Simulation summary

- BaCuSO (Pmmm), under uniaxial strain of -0.75% in the [001] direction: GGA-PBEsol mean atomic volume 19.7 A^3/atom
- Fe2Si (P-62m), at 3 gigapascals: GGA-PBEsol mean atomic volume 10.8 A^3/atom
- NOCl (Pnma), at 3 gigapascals: HSE06+D3 mean atomic volume 16.0 A^3/atom
- MgCdHg4S2Se4 (P1): MACE-MPA-0 (machine-learned potential) mean atomic volume 28.9 A^3/atom
- pyrite-type MgO2: vdW-DF-C09 mean atomic volume 9.6 A^3/atom
- Sb2S2Se (Immm): GGA-PBEsol mean atomic volume 26.4 A^3/atom
- YMn3Ga9 (C2/m): GGA-PBEsol mean atomic volume 15.0 A^3/atom
- In2Ga3Al2P7 (R3m), -1.5% uniaxial strain along [1-100]: r²SCAN mean atomic volume 21.6 A^3/atom
- NiSe2 (R-3m): r2SCAN+D3(BJ) mean atomic volume 19.9 A^3/atom; vs measured: NiSe2 (Pa-3): volume 17.65 Å³/atom (diffraction)
- ScGaGe (Cmcm): r²SCAN mean atomic volume 18.1 A^3/atom
- PtTa2Te6 (C2/m), at 2 GPa: rev-vdW-DF2 mean atomic volume 25.9 A^3/atom
- 1T-NbS2 (P-3m1), at 0.5 gigapascals: rVV10 mean atomic volume 19.7 A^3/atom
- In3Ga3NP4As (P1), -1.5% biaxial strain parallel to (010): r²SCAN mean atomic volume 21.0 A^3/atom
- SnGe2C (P3m1): r2SCAN+rVV10 mean atomic volume 20.9 A^3/atom
- NbRh (Pmma): r2SCAN+SOC mean atomic volume 15.6 A^3/atom; vs measured: NbRh (P4/mmm): volume 15.38 Å³/atom (diffraction)
- SrCu2O2 (I41/amd): GGA-PBEsol mean atomic volume 14.3 A^3/atom
- α-NbPt3, +1% biaxial strain parallel to (001): PET-OMAD-S (machine-learned potential) mean atomic volume 15.5 A^3/atom; vs measured: unstrained NbPt3 (P21/m): volume 15.35 Å³/atom (diffraction)
- Al4SiO8 (C2/m), -3.6% biaxial strain parallel to (001): rigid-ion Morse (force field) mean atomic volume 8.8 A^3/atom
- Na2Al2As3 (P21/c), +1.2% biaxial strain parallel to (010): PET-MAD-S 1.6 (machine-learned potential) mean atomic volume 23.2 A^3/atom; vs measured: unstrained Na2Al2As3 (P21/c): volume 22.70 Å³/atom (diffraction)
- InAlCl6 (C2), under uniaxial strain of +1% in the [100] direction: HSE06+D3 mean atomic volume 25.5 A^3/atom
- Ir7Hg (Fm-3m), -0.5% biaxial strain parallel to (111): PET-MAD-S 1.6 (machine-learned potential) mean atomic volume 14.7 A^3/atom
- CuAl2O4 spinel, at 3 gigapascals: PET-OMat-S (machine-learned potential) mean atomic volume 9.5 A^3/atom; vs measured: CuAl2O4 (Fd-3m) at ambient pressure: volume 9.33 Å³/atom (diffraction)
- Sc4Pd2AgIn (R-3m), -0.5% biaxial strain parallel to (11-20): GGA-PBEsol mean atomic volume 18.9 A^3/atom
- AgInGa5 (P4/mmm): r²SCAN mean atomic volume 19.8 A^3/atom
- Mg3Y2CuAu (P1): SevenNet-l3i5 (machine-learned potential) mean atomic volume 23.6 A^3/atom
- InAl4P4Sb (R3m), +3% biaxial strain parallel to (0001): r2SCAN-L mean atomic volume 24.0 A^3/atom
- C6H12N2O8 (P-1), at 4 GPa: HSE06+D3 mean atomic volume 7.5 A^3/atom; vs measured: C6H12N2O8 (P-1) at ambient pressure: volume 8.99 Å³/atom (120 K, diffraction)
- MnPt2Ni5 (Cmmm): GGA-PBEsol mean atomic volume 11.9 A^3/atom
- Pb5Bi2O2 (P4/mmm): SevenNet-0 (machine-learned potential) (remark: doubtful: it relaxed to a cell whose proportions differ from the given one's by over 8%) mean atomic volume 28.9 A^3/atom
- TiGeO4 (C2/m), C2/m site ordering, fraction of unlike pairs = 25%: GGA-PBEsol mean atomic volume 11.0 A^3/atom
- Be2SnPbAs4 (I-4): GGA-PBEsol mean atomic volume 22.5 A^3/atom
- Zr2WS2Se4 (P3m1): rev-vdW-DF2 mean atomic volume 22.4 A^3/atom